Q: What does DFT (PBEsol) give for cubic Mo<sub>4</sub>GaSe<sub>8</sub>?
A: The lattice constant a is 10.12 Å, the density is 6.957 g/cm³ and the mean distance to the nearest neighbour is 2.438 Å.
Experiment gives it a = 10.161 Å (100 K, diffraction).